Calculations on monoclinic Ga4AlNSb4 (Cm, no. 8) with DFT-PBE yield a near-Fermi-level density of states (DOS, window half-width ≈ 0.2 eV) of 0.095 states/eV per atom.
Calculations on Zr2CN (P4/mmm) with DFT-PBEsol yield an atomic volume of 12.3 Å³ per atom.
With GW (G0W0@PBE), we obtain for SnGeSi2O8 (Pm) a calculated minimum vertical band gap of 4.049 eV.
With GFN1-xTB (tight binding), we obtain for wurtzite CuCl (P63mc) (remark: without LO-TO splitting) a highest optical phonon frequency at Γ of 255 cm-1. In the lab, CuCl (F-43m) shows a highest zone-centre phonon of 173 cm⁻¹ (single crystal, 80 K, Raman).
With DFT-r2SCAN, we obtain for SnSi3 (Pmn21) (+1.8% shear strain between [010] and [100]) a mean distance to the closest neighbouring atom of 2.404 angstrom, a minimum distance from Si to its nearest neighbors of 2.347 angstrom and a distance from silicon to the furthest atom in its first coordination sphere of 2.606 angstrom.
With PET-MAD-S 1.6 (machine-learned potential), we obtain for tetragonal CuAlSn2P4 (I-4, no. 82) a stiffness matrix element C44 of 49.42 GPa.
Calculations on rhombohedral InTe (R3m, no. 160) with optB88-vdW yield a Hill shear modulus of 11.33 GPa, an aggregate Young's modulus Y (VRH) of 28.78 GPa, a stiffness matrix element C11 of 47.96 GPa, a stiffness matrix element C12 of 14.56 GPa, a stiffness matrix element C13 of 11.09 GPa and a stiffness matrix element C33 of 26.79 GPa.
With BLYP, we obtain for 15R-SiC (under biaxial strain of -0.75% in the (0001) plane) an average electron effective mass of 0.37 m_0. Experimentally, unstrained SiC (15R, R3m) has an electron mass of 1 m_e.
Calculations on rhombohedral Pd4GeSi3 (R3, no. 146) with MACE-MPA-0 (machine-learned potential) yield a stiffness matrix element C44 of 6.95 GPa.
Calculations on orthorhombic SnSi2O6 (C222, no. 21) with DFT-PBE yield a calculated band gap of 3.34 eV.
Calculations on a two-dimensional structure of Bi5SbSeTe8 with DFT-PBEsol yield an electron affinity (EA) of 4.53 eV.
With DFT-PBEsol, we obtain for orthorhombic GeTiO4 (Pmn21, no. 31) an atomic volume of 9.9 Å³ per atom.
Calculations on rhombohedral C (R-3, no. 148) with DFT-PBEsol yield a calculated band gap of 3.31 eV. Experimentally, C (diamond, Fd-3m) has a band gap of 5.5 eV (298 K).
Calculations on orthorhombic CdHg4SSe4 (Imm2, no. 44) with PET-MAD-S 1.6 (machine-learned potential) yield a Hill shear modulus of 13.04 GPa, an aggregate Young's modulus Y (VRH) of 35.88 GPa, a Poisson's ratio (Hill) of 0.375, an isotropic aggregate V_P of 2.999 km s⁻¹, an isotropic aggregate V_S of 1.340 km s⁻¹ and a Debye temperature (elastic) of 146.7 K.
Calculations on monoclinic Ga5AlN6 (Cm, no. 8) with PET-MAD-S 1.6 (machine-learned potential) yield an atomic volume of 11.2 Å³ per atom.
With DFT-PBEsol, we obtain for monoclinic GeSi2N4 (Cc, no. 9) (under biaxial strain of -2% in the (001) plane) an average electron effective mass of 0.99 m_0.
With DFT-r2SCAN, we obtain for K3PCl6 (Fm-3m) an atomic volume of 29.9 Å³ per atom.
With AM05, we obtain for trigonal Sc2S2Se (P-3m1, no. 164) (remark: doubtful) a harmonic average of the effective mass of holes over crystal directions of 1.184 m_0.
With DFT-PBEsol, we obtain for cubic Fe3Zn (Pm-3m, no. 221) (constrained to the Fe3Ag lattice) a calculated band gap of 0.00 eV.
Calculations on orthorhombic BaH2 (Pnma, no. 62) (uniaxial [100] strain of +2.4%) with optB88-vdW yield an atomic volume of 18.7 Å³ per atom. Measurements on unstrained BaH2 (Pnma) find a volume of 18.54 Å³/atom (diffraction).
With DFT-PBE, we obtain for tetragonal InYAs2N4 (P-4m2, no. 115) a ρ of 6.351 g/cm³, a mean distance to the closest neighbouring atom of 2.129 angstrom, an a-axis lattice constant of 4.693 angstrom, a cell length c of 4.863 angstrom and a mean distance d_avg of the 3 nearest atoms from the As site of 2.197 angstrom.
Calculations on tetragonal NaBaIn2GaP4 (P-42m, no. 111) (uniaxial [001] strain of -4.5%) with PET-MAD-S 1.6 (machine-learned potential) yield an E_strain of 5.989 meV per atom and a σ (uniaxial, tension positive) of -1.479 GPa.
Calculations on orthorhombic BaNb5VO16 (Amm2, no. 38) with DFT-r2SCAN yield a net magnetization of 0.00 Bohr magnetons per atom.
With DFT-r2SCAN, we obtain for tetragonal CaLaAlO4 (I4mm, no. 107) a harmonic average of the effective mass of holes over crystal directions of 1.393 m_0.